Ta1 Ti1 (Cmmm, No. 65) by EAM (force field) -> mean atomic volume 17.9 Å³ per atom
Bi1 La1 Y1 (P4/nmm, No. 129) by PET-MAD-S 1.6 (machine-learned potential) -> mean atomic volume 32.2 Å³ per atom
corundum-type In$_{2}$O$_{3}$ by MACE-MPA-0 (machine-learned potential) -> mean atomic volume 13.2 Å³ per atom; vs measured: volume 12.61 Å³/atom (diffraction)
Ag1 Cd2 Ge2 Li3 Se6 Te2 (P1, No. 1) by hybrid DFT (HSE06) -> mean atomic volume 26.6 Å³ per atom
Hg1 O4 Sr2 Zn1 (P2/m, No. 10) by DFT (PBEsol) -> mean atomic volume 19.4 Å³ per atom
SrMgZnCuSi2 (C2/m) by PET-OMat-S (machine-learned potential) -> mean atomic volume 19.3 Å³ per atom
Co7 Pt3 (C2/m, No. 12) by DFT (PBEsol) -> mean atomic volume 12.0 Å³ per atom
Ag6AsPS6 (R3) by DFT (r2SCAN) -> mean atomic volume 21.4 Å³ per atom
La8 N1 P3 S3 (R$\bar{3}$m, No. 166) by DFT (r2SCAN) -> mean atomic volume 27.4 Å³ per atom
As1 Ga1 In1 P1 (P1, No. 1) by r2SCAN+D4 -> mean atomic volume 25.1 Å³ per atom
ScTiSi (P4/nmm) by DFT (r2SCAN) -> mean atomic volume 18.2 Å³ per atom
Ba1 S2 (C2/c, No. 15) by DFT (PBEsol) -> mean atomic volume 28.2 Å³ per atom; vs measured: volume 29.04 Å³/atom (diffraction)